With r2SCAN, we obtain for a (100)-oriented YSc5N6 surface [C2/m, #12] (6.9 Å film) a CBM depth below vacuum of 3.27 eV.
Calculations on a (11-20)-oriented AlBNSb surface [P3m1, #156] (6.8 Å film) with r²SCAN+rVV10 yield a CBM depth below vacuum of 3.95 eV.
With PBEsol, we obtain for a (010)-oriented MgCdZnO3 surface [Cm, #8] (10.0 Å film) a CBM depth below vacuum of 4.45 eV.
Calculations on a (100)-oriented YTeF surface [P4/nmm, #129] (12.2 Å film) with PBEsol yield a CBM depth below vacuum of 3.70 eV.
With PBEsol, we obtain for B-site Si in a sheet of BN (boron nitride) (6.25% Si) a CBM depth below vacuum of 2.99 eV.
Calculations on a (11-20)-oriented CuPt-ordered In0.5Ga0.5P surface [R3m, #160] (4.0 Å film) with PBEsol yield a CBM depth below vacuum of 3.74 eV.
With LDA, we obtain for a freestanding sheet of 1T-platinum diselenide [P-3m1, #164] (1 layer) a CBM depth below vacuum of 4.63 eV.
Calculations on the (010) surface of Sr2PdO3 [Immm] (7.9 Å film) with r2SCAN yield a CBM depth below vacuum of 3.02 eV.
Calculations on a film, in (0001) orientation, of SiO2 (silica) (about 7 Å thick) with PBEsol+D3(BJ) yield a CBM depth below vacuum of 5.05 eV.
With PBE+D3(BJ), we obtain for a freestanding sheet of Hg2SiO4 [Fddd, #70] (2 layers) a CBM depth below vacuum of 4.00 eV.
Calculations on Al-site Cd in a sheet of MgAl2H8 (magnesium alanate) (1 in 8) with HSE06 (remark: doubtful) yield a CBM depth below vacuum of 5.22 eV.
With HSE06@PBE, we obtain for a (100)-oriented CdZn2S2Se surface [I-4m2, #119] (4.0 Å film) a CBM depth below vacuum of 3.28 eV.
With LDA, we obtain for a (11-20)-oriented AlInO3 surface [R3c, #161] (10.4 Å film) a CBM depth below vacuum of 5.37 eV.
Calculations on a freestanding sheet of LiBiCl4 [C2/m, #12] (1 layer) with PBE+D3(BJ) yield a CBM depth below vacuum of 4.53 eV.
With PBE, we obtain for a (11-20)-oriented Sc2CSe surface [R3m, #160] (5.7 Å film) a CBM depth below vacuum of 2.92 eV.
Calculations on the (001) surface of ScAlO3 [C2/m] (19.2 Å film) with RPBE yield a CBM depth below vacuum of 1.95 eV.
With PBE, we obtain for a (010)-oriented Ga2GeSiO7 surface [Cm, #8] (12.2 Å film) a CBM depth below vacuum of 5.28 eV.
With PBEsol, we obtain for a (110) film of ZnSe (about 10 Å thick) a CBM depth below vacuum of 3.86 eV.
Calculations on a (001)-oriented InScAl2O6 surface [P21/c, #14] (7.7 Å film) with vdW-DF-cx yield a CBM depth below vacuum of 4.76 eV.
With PBE, we obtain for a freestanding sheet of Bi2Te2Se [R-3m, #166] (2 layers) a CBM depth below vacuum of 4.57 eV.
With LDA, we obtain for the (111) surface plane of PbF2 (lead fluoride) [Fm-3m, #225] (10.4 Å film) a CBM depth below vacuum of 3.03 eV.
With PBE, we obtain for the (11-20) surface plane of LaYO3 (lanthanum yttrium oxide) [P3m1, #156] (3.8 Å film) a CBM depth below vacuum of 1.56 eV.
Calculations on a freestanding sheet of Tl2O (thallium(I) oxide) [R-3m, #166] (4 layers) with LDA yield a CBM depth below vacuum of 4.30 eV.
Experimentally, GeSe (Pnma) has an electron affinity of 4.27 eV (ionisation energy less the band gap). With PBE0@PBE, we obtain for a freestanding sheet of α-germanium selenide [Pnma, #62] (1 layer) a CBM depth below vacuum of 2.85 eV.
Calculations on a freestanding sheet of TlGaSeTe [R3m, #160] (2 layers) with LDA (remark: doubtful) yield a CBM depth below vacuum of 3.86 eV.
With PBE, we obtain for a (11-20)-oriented ordered In0.2Ga0.4Al0.4Sb surface [R3m, #160] (8.9 Å film) a CBM depth below vacuum of 3.91 eV.
With r2SCAN, we obtain for a freestanding sheet of WSTe [P-3m1, #164] (2 layers) a CBM depth below vacuum of 3.10 eV.
Calculations on a (100)-oriented ordered In0.4Al0.6P surface [Imm2, #44] (8.0 Å film) with HSE06 yield a CBM depth below vacuum of 3.91 eV.
Calculations on a (11-20)-oriented AlB2P3 surface [P3m1, #156] (8.5 Å film) with HSEsol yield a CBM depth below vacuum of 4.56 eV.
Calculations on the (111) surface plane of Si (silicon) (18.9 Å film, hydrogen-capped) with PBEsol yield a CBM depth below vacuum of 3.94 eV.
Calculations on a freestanding sheet of HfS3 (hafnium trisulfide) [P21/m, #11] (1 layer) with optB86b-vdW yield a CBM depth below vacuum of 4.99 eV.
With LAK, we obtain for a (11-20)-oriented ordered GaP0.2As0.8 surface [R3m, #160] (7.9 Å film) a CBM depth below vacuum of 3.87 eV.